Calculated properties

We ran DFT-LDA on InSnO2 (No. 166) and found that its volume is 15.4 Å³/atom.
We ran PET-OMat-S (machine-learned potential) on h-ZrRuP (No. 189) and found that its volume is 15.3 Å³/atom.
We ran GAM on Sr2Ga3Al5 (P-4m2) and found that its volume is 20.6 Å³/atom.
We ran DFT (PBEsol) on ScBa2TaO6 (No. 38) and found that its volume is 13.8 Å³/atom.
We ran HSE06 hybrid DFT on CaCo2Si2 (I4/mmm) (+2.4% biaxial strain in the (001) plane) and found that its volume is 15.1 Å³/atom.
When γ-TiCu ((110) plane strained biaxially by +1.5%) is calculated with r2SCAN+D3(BJ), the volume is 14.0 Å³/atom. Experimentally, unstrained TiCu (P4/nmm) has a volume of 14.22 Å³/atom (diffraction).
We ran HSE06 hybrid DFT on BaSrOsH6 (F-43m) and found that its volume is 13.4 Å³/atom.
We ran rVV10 on PbB2SO2F2 (Cm) and found that its volume is 12.9 Å³/atom.
When MgIn4As4Se (No. 160) is calculated with r2SCAN meta-GGA, the volume is 28.2 Å³/atom.
When Y2Ag2SeS3 (No. 8) is calculated with r2SCAN meta-GGA, the volume is 24.2 Å³/atom.
When VWCN (No. 156) ([11-20] axis strained uniaxially by +1.6%) is calculated with vdW-DF-cx, the volume is 9.6 Å³/atom.
We ran BEEF-vdW on V2MoWO10 (No. 81) (remark: not the ground state; doubtful: it relaxed to a cell whose proportions differ from the given one's by over 8%) and found that its volume is 15.3 Å³/atom.
We ran DFT (PBEsol) on MnW5Si2 (P-4m2) and found that its volume is 14.1 Å³/atom.
We ran r2SCAN meta-GGA on YTaAs (No. 139) and found that its volume is 20.4 Å³/atom.
When ZnAl2SnAs4 (No. 121) is calculated with DFT-LDA, the volume is 23.5 Å³/atom.
When Rb2Li2PtO4 (C2/m) is calculated with SevenNet-0 (machine-learned potential), the volume is 13.6 Å³/atom.